Computed values

We ran a learned potential, on a structure that the potential relaxed and DFT didn't on Sc3Se3S (Pm-3m) and found that its mean atomic volume of the structure optimised with a machine-learned potential and not with DFT is 21.18 Å3/atom, its ΔEf with both energy and relaxation from an ML potential instead of DFT is -1.893 eV per atom and its energy relative to competing phases from a machine-learning potential, on a geometry optimized with the potential but not with DFT is 114 meV atom⁻¹.
When the NiAs-type ScTe(20-21) surface is calculated with GGA-PBEsol, the electron work function is 3.22 eV.
We ran r²SCAN on the RbZn2Sb2(111) surface (#62) and found that its electron work function is 3.60 eV.
We ran Boltzmann equation in the hybrid HSE06 on ZnSi3P2 (#119) (temperature: 300) and found that its κl,avg (HSE06, T = 300 K) is 39.7 W m⁻¹ K⁻¹, its lattice thermal conductivity along the least conductive direction at 300 K (BTE, HSE06) is 28.07 W m⁻¹ K⁻¹, its anisotropy factor κ_lat(max)/κ_lat(min) at T = 300 K from the BTE with the HSE06 hybrid functional is 1.62, its mean frequency-normalised phonon linewidth at 300 K from HSE06 Boltzmann transport is 0.56 % and its relative coherence contribution to the lattice thermal conductivity at 300 K (BTE, HSE06) is 0.21 %.
When TiNb4O5 (#83) is calculated with r2SCAN+U, with independent particles, the k_film(365 nm) is 2.28 and the index of refraction of the film at 365 nm is 1.86.
We ran r²SCAN on Sc4NbN5 (#87) and found that its volume per atom is 11.1 Å3/atom.
We ran r2SCAN+U on FeSbO4 (#60) and found that its shear modulus G is 89 GPa and its Young's modulus (Y) is 230 GPa.
When MgAs2P2 (P41212) (temperature: 900, bands: hse06, carriers: electrons, doping: 19) is calculated with AMSET without the carriers' screening of phonons (r2SCAN's bands fitted to HSE06's, with spin-orbit coupling), the Seebeck coefficient calculated with AMSET at 900 K and an electron concentration of 10¹⁹ cm⁻³ is -552 uV/K, the maximum n-type power factor at 900 K (AMSET) is 49.9 μW/(cm K²), the AMSET power factor at 900 K and optimal electron doping along the most favourable axis is 68.4 μW/(cm K²), the n-type power factor anisotropy at 900 K (AMSET, best-axis peak over worst-axis value at the same doping) is 5.2 and the zT_max (n-type, 900 K, assumed κ_lat) is 1.84.
We ran HSE on Tl2Te2O7 (#1) and found that its calculated smallest direct band-gap energy Eg,dir is 1.70 eV.
When NiPd3Si4 (P21/m) is calculated with isotropic Eliashberg theory in r2SCAN, the isotropic Eliashberg Tc is 0.0 K.
We ran PBEsol, at 300 K with vibrations on Eu2Cu3Ag6In8 (R-3m) and found that its PBEsol volume at 300 K including vibrational effects is 20.10 Å3/atom.
When TiV4C (#129) is calculated with r²SCAN, the formation enthalpy is -0.34 eV per atom.
We ran r²SCAN on InAlO3 (#161) and found that its formation enthalpy is -2.52 eV per atom.
When TaWO2F4 (#87) is calculated with r2SCAN+U, the net spin moment is 0.00 Bohr magnetons per atom.
We ran r²SCAN on V5Se2S6 (C2/m) (remark: without scattering by spins) and found that its lattice contribution to the thermal conductivity along a at 300 K (Boltzmann transport, r2SCAN functional) is 5.65 W m⁻¹ K⁻¹, its b-axis κl at T = 300 K obtained by solving the BTE with the r²SCAN functional is 9.29 W m⁻¹ K⁻¹, its lattice thermal conductivity along the c axis at 300 K (BTE, r2SCAN) is 8.39 W m⁻¹ K⁻¹, its isotopically pure average lattice thermal conductivity at 300 K (r2SCAN, BTE) is 8.51 W m⁻¹ K⁻¹ and its max. principal κL (300 K, BTE, r2SCAN) is 10.31 W m⁻¹ K⁻¹.
When HfO2 (#137) is calculated with r²SCAN, the volume per atom is 11.1 Å3/atom. In experiments on HfO2 (P21/c), the volume is 11.53 Å³/atom (diffraction).
When the MoTeSe(10-13) surface (#186) is calculated with r2SCAN+rVV10 (remark: may be polar), the surface energy σ is 0.98 J m-2.
We ran r²SCAN on YMg7Zr2 (#187) (remark: the magnetic order is undecided) and found that its largest local moment is 0.27 μ_B, its magnetization is 0.04 T, its magnitude of the spin polarization at the Fermi level is 26 % and its energy advantage of parallel spin alignment over the best alternative arrangement is 0.0 meV per magnetic atom.
When CaTaN2 (P63/mmc) is calculated with r²SCAN, the crystallographic density Dx is 8.62 g/cm³, the energy relative to competing phases is 79 meV atom⁻¹ and the DOS(EF) is 0.28 per eV per atom.
We ran HSE on B2P2O7F2 (C2) and found that its calculated smallest direct band-gap energy Eg,dir is 9.55 eV.
When AgNbO3 (#12) is calculated with an optimally tuned hybrid (PBE-based), the tuned short-range exact-exchange admixture is 39.5 % and the Wannier spread Ω of the orbital used for tuning is 0.83 Å².
We ran PBEsol, with HSE06's band energies on WSe2 (#187) (carriers: electrons) and found that its best-axis electron mobility from a full-matrix-element calculation is 840 cm²/Vs, its μe ⊥ c (tetragonal, trigonal or hexagonal) is 810 cm²/Vs, its mobility of electrons along the unique axis c of a uniaxial crystal is 840 cm²/Vs, its electron weighted mobility μw is 890 cm²/Vs, its momentum relaxation time τm of electrons is 230 fs and its magnitude of the Seebeck coefficient at an electron concentration of 10¹⁸ cm⁻³ in that model is 440 uV/K.
We ran r²SCAN on the Mg4B6O13(110) surface (#217) and found that its valence band maximum below the vacuum level is 7.42 eV.
We ran Boltzmann equation in r2SCAN, with N's mass set to 7 on chalcopyrite ZnGeN2 (temperature: 300, mass of: N, mass: 7.0) and found that its off-diagonal share of the phonon thermal conductivity at 300 K from r2SCAN Boltzmann transport with one atomic species assigned a different mass is 0.40 %, its r2SCAN BTE 4ph share of heat-carrying phonon scattering at T = 300 K with mass substitution on one element is 3.1 %, its mean free path above which phonons carry half of the heat at 300 K (Boltzmann transport equation, r²SCAN, altered mass for one element) is 340.9 nm, its κL along a at 300 K (BTE, r2SCAN, one element's mass modified) is 70.59 W m⁻¹ K⁻¹, its b-axis lattice thermal conductivity at 300 K (BTE, r2SCAN) with the atomic mass of one element changed is 70.59 W m⁻¹ K⁻¹ and its c-axis lattice thermal conductivity at 300 K from the Boltzmann transport equation in r2SCAN with the atomic mass of one element altered is 81.12 W m⁻¹ K⁻¹.
We ran r²SCAN on MgSc3CrZr3N8 (#166) (remark: the magnetic order is undecided) and found that its largest local moment is 2.43 μ_B, its magnetization is 0.00 T, its magnitude of the spin polarization at the Fermi level is 0.00 % and its energy advantage of parallel spin alignment over the best alternative arrangement is -1.6 meV per magnetic atom.
When Li2Ti3Pt2AuAl3 (#44) is calculated with B3LYP, the total (electronic + ionic) dielectric constant is 28.5.
We ran HSE on Ba2Hf2(O2)F10 (#12) and found that its calculated Eg is 6.03 eV.
We ran r²SCAN on the ScNbB4(11-24) surface (#191) and found that its electron work function is 3.94 eV.
We ran r2SCAN+U on MgCoCrO4 (#74) (temperature: 300) and found that its r2SCAN+U BTE 4ph share of heat-carrying phonon scattering at T = 300 K is 2.3 % and its phonon mean free path at 50% cumulative lattice thermal conductivity at 300 K (BTE, r2SCAN+U) is 182.4 nm.
We ran r²SCAN on wurtzite BeTe (P63mc) (temperature: 300) and found that its max. principal κL (300 K, BTE, r2SCAN) is 61.47 W m⁻¹ K⁻¹, its isotopically pure average lattice thermal conductivity at 300 K (r2SCAN, BTE) is 119.32 W m⁻¹ K⁻¹, its Γ_4ph/Γ_total of heat-carrying phonons at 300 K (r2SCAN, BTE) is 10.3 %, its Λ50 at 300 K (phonon BTE, r2SCAN) is 138.6 nm, its lattice contribution to the thermal conductivity along a at 300 K (Boltzmann transport, r2SCAN functional) is 61.47 W m⁻¹ K⁻¹ and its b-axis κl at T = 300 K obtained by solving the BTE with the r²SCAN functional is 61.47 W m⁻¹ K⁻¹.
We ran HSE on ZnBeSe2 (#115) (temperature: 300) and found that its HSE06 lattice thermal conductivity κ_lat in the c direction at 300 K from the phonon Boltzmann equation is 18.65 W m⁻¹ K⁻¹.
We ran r²SCAN on CuGaTeS (#9) and found that its lattice contribution to the thermal conductivity along a at 300 K (Boltzmann transport, r2SCAN functional) is 8.01 W m⁻¹ K⁻¹, its b-axis κl at T = 300 K obtained by solving the BTE with the r²SCAN functional is 7.06 W m⁻¹ K⁻¹, its lattice thermal conductivity along the c axis at 300 K (BTE, r2SCAN) is 8.65 W m⁻¹ K⁻¹, its Λ50 at 300 K (phonon BTE, r2SCAN) is 149.5 nm, its isotopically pure average lattice thermal conductivity at 300 K (r2SCAN, BTE) is 8.12 W m⁻¹ K⁻¹ and its Γ_4ph/Γ_total of heat-carrying phonons at 300 K (r2SCAN, BTE) is 11.7 %.